Calculated properties

With PBEsol, we obtain for Co1 N2 O8 Sr2 (C2/m) (at p = 2 GPa) a largest local magnetic moment (spin contribution) of 0.922 μB. Calculations on Tl2MnNiF7 (Imma) with r2SCAN yield a largest local magnetic moment (spin contribution) of 3.740 μB. Calculations on As1 Fe1 O6 Sr2 (I4/m) (magnetic ordering: ferromagnetic) with HLE17 yield a largest local magnetic moment (spin contribution) of 3.973 μB and a median energy of optical transitions of 4.107 eV. With HSE06, we obtain for half-Heusler TbPtSb a largest local magnetic moment (spin contribution) of 5.934 μB. Calculations on K2NiF4-type Sr2FeO4 (parallel spin alignment) with LDA yield a largest local magnetic moment (spin contribution) of 2.384 μB. In the lab, Sr2FeO4 (I4/mmm) shows an ordered moment of 3.5 μB (for Fe, the largest in a cycloid that falls to 1.9 μB, at 1.8 K, by neutron diffraction, on a powder). With HISS, we obtain for C10H24N2NiO6 (C2) a largest local magnetic moment (spin contribution) of 1.765 μB. Calculations on Co2 F6 Mg1 (P-31m) with vdW-DF-cx yield a largest local magnetic moment (spin contribution) of 2.669 μB. Calculations on UCu2 (Cmcm) with PBEsol (remark: doubtful) yield a largest local magnetic moment (spin contribution) of 1.875 μB. With r2SCAN+rVV10, we obtain for C14H10Cl4FeO2S7 (P-1) (at 4 GPa) (remark: doubtful: the cell isn't fully relaxed) a largest local magnetic moment (spin contribution) of 3.829 μB. Calculations on copper niobate (C2/m) with LDA+U (remark: not the ground state) yield a largest local magnetic moment (spin contribution) of 0.677 μB. Calculations on ZrCrSb (Pnma) (+1.6% uniaxial strain along [010]) with HSE06 yield a largest local magnetic moment (spin contribution) of 3.672 μB. Calculations on Ca2CuF8 (C2/m) with HSE12 yield a largest local magnetic moment (spin contribution) of 0.600 μB. With BEEF-vdW, we obtain for Co1 Pt3 (Pm-3m) (uniaxial strain ∥ [110]: -1.5%) a largest local magnetic moment (spin contribution) of 2.030 μB and a σ_uniaxial (tensile > 0) of -3.978 GPa. In experiments on unstrained Co1 Pt3 (Pm-3m), the ordered moment is 1.64 μB (for Co, polarized neutron diffraction). With rSCAN, we obtain for F6 Fe1 Ga1 Rb1 (P312) (sheared by +3.6% between the [0001] and [1-100] axes) a largest local magnetic moment (spin contribution) of 3.614 μB. Calculations on Ge1 Pr1 Ti1 (P4/nmm) with r2SCAN+SOC yield a largest local magnetic moment (spin contribution) of 2.133 μB and a largest orbital moment magnitude on any atom of 0.449 μB. With HSE06, we obtain for Ca5MnSe6 (C2/m) a largest local magnetic moment (spin contribution) of 4.561 μB. Calculations on C6H23N3NiO7Se (P-1) with HSE06 yield a largest local magnetic moment (spin contribution) of 1.732 μB. With HSE12, we obtain for Au1 Cu1 Fe2 O4 (P-6m2) (biaxially strained by +2.4% in the (0001) plane) a largest local magnetic moment (spin contribution) of 4.269 μB. Calculations on rubidium manganese trichloride (P4/mbm) (↑↑↓) with PBEsol+U yield a largest local magnetic moment (spin contribution) of 4.597 μB and an energy relative to the ferromagnetically initialized state of -12.40 meV per Mn atom. As measured, RbMnCl3 (phase not stated) has an ordered moment of 3.9 μB (for Mn, 4.2 K, from (100)+(003)+(101) magnetic lines, neutron diffraction). With rev-vdW-DF2, we obtain for MoTlOCl4 (C2) (+2% uniaxial strain along [001]) a largest local magnetic moment (spin contribution) of 0.772 μB, an energy relative to the unstrained structure of 0.732 meV atom⁻¹ and a σ_uniaxial (tensile > 0) of 0.578 GPa. With HSE06, we obtain for Ba1 Cr1 S2 (P4/nmm) (biaxially strained by +1.5% in the (001) plane) a largest local magnetic moment (spin contribution) of 3.558 μB. With WC, we obtain for Al1 F6 Ni1 Tl1 (P312) a largest local magnetic moment (spin contribution) of 1.696 μB. Calculations on Al1 Co1 Nb1 Ni1 (F-43m) with WC (remark: doubtful) yield a largest local magnetic moment (spin contribution) of 0.408 μB. Calculations on Cr2 Nb1 S1 Se5 (Cm) (uniaxial strain ∥ [010]: +0.5%) with HSE06 yield a largest local magnetic moment (spin contribution) of 3.036 μB. Calculations on Al1 Ca6 Fe1 O2 (Fm-3m) with r2SCAN yield a largest local magnetic moment (spin contribution) of 2.887 μB. With HSE06, we obtain for V8O15 (P-1) (+2.25% uniaxial strain along [010]) a largest local magnetic moment (spin contribution) of 1.420 μB. Calculations on Cr1 F6 Tl1 (R-3) with PBEsol+SOC yield a largest local magnetic moment (spin contribution) of 2.730 μB and a largest orbital moment magnitude on any atom of 0.047 μB. With PBEsol, we obtain for BaLaNiSbO6 (Cm) (at 4 GPa) a largest local magnetic moment (spin contribution) of 1.538 μB. Calculations on Co1 O1 P1 Si1 (Pmc21) with HSE06 yield a largest local magnetic moment (spin contribution) of 1.944 μB. Calculations on cubic Mn3B7O13Br boracite (parallel spin alignment) with r2SCAN yield a largest local magnetic moment (spin contribution) of 4.173 μB. Calculations on VInSbF6 (P3) (spins parallel) with MS1 yield a largest local magnetic moment (spin contribution) of 2.664 μB. Calculations on Rb2MnBr4 (Fmmm) (+2% uniaxial strain along [001]) with revTPSS yield a largest local magnetic moment (spin contribution) of 4.346 μB.